Computed values

Compound, Symmetry, Case, Functional, Volume [Å3/atom], experiment
TaMoSb3S4, P-1, -, r2SCAN+D4, 23.1, -
monoclinic As₈GaO₃₂Sc₇, C2/m, -, r²SCAN, 12.5, -
rhombohedral Eu₄Te₃, R3̄m, -, r2SCAN+rVV10, 36.6, -
BaAgInSe3, Cmcm, -, r2SCAN+rVV10, 25.9, -
Ba3LaBC25F5, P1, -, r²SCAN, 11.7, -
tetragonal GeLaRh, P4/nmm, NM calculation, r²SCAN, 22.0, -
CsGaH3, P-1, -, r²SCAN, 19.9, -
orthorhombic titanium dioxide (TiO₂), Pbcn, -, r²SCAN, 10.4, TiO2 (P42/mnm): volume = 10.40 Å³/atom (diffraction)
Ni16Si7PoO32, P-43m, -, r2SCAN+U, 9.7, -
triclinic Al₂As₂Ni₂O₉, P1̄, -, r2SCAN+U, 11.1, -
triclinic Cd₁₀F₄O₄P₂S₉, P1, -, r2SCAN+rVV10, 20.3, -
K4MgAl2SiO8, P-4, -, r²SCAN, 14.6, -
orthorhombic Ca₂OSe, Pmmn, -, r²SCAN, 20.5, -
TiNb3N6, P21/m, -, r²SCAN, 9.8, -
MnTi3GeO10, C2/m, -, r2SCAN+U, 11.0, -
tetragonal AlGaNbZn, I4̄m2, -, r²SCAN, 15.7, -
orthorhombic Hg₃Ir₃Pt₂Te₆, Cmcm, -, r²SCAN, 24.0, -
W9Si, P4/nmm, no spin, r²SCAN, 15.5, -
orthorhombic AuS₂Tm, Pnma, -, r²SCAN, 23.0, -
tetragonal AsScSe, P4/nmm, -, r²SCAN, 19.6, -
tetragonal CsGe₂Pd₄Si, P4/mmm, -, r²SCAN, 21.4, -
rhombohedral ordered Ge₀.₁₂₅Si₀.₈₇₅, R3̄m, -, r²SCAN, 20.4, -
orthorhombic ordered Hf₀.₅Ti₁.₅N, Amm2, -, r²SCAN, 13.1, -
trigonal N₅Ti₂W₂, P3̄m1, -, r²SCAN, 10.4, -
trigonal N₃₁TaTi₂₉, P3m1, -, r²SCAN, 9.5, -
triclinic BiGe₁₅Sb₃₁TeZn₁₆, P1, -, HSEsol, 28.2, -
orthorhombic nickel stannate (NiSnO₃), Ibca, -, HSE06, 11.3, -
LiCa2ICl4, P-1, -, r2SCAN+rVV10, 29.6, -
Ti2V2Au6N3, R-3m, -, r²SCAN, 13.5, -
tetragonal C₄₁Si₃₉, I4̄, -, r²SCAN, 10.2, -
orthorhombic B₈Ga₂Ti₇Tl₂, Pmn2₁, -, r²SCAN, 12.3, -
Cs3BiS4, Pnma, -, PBEsol, 34.5, -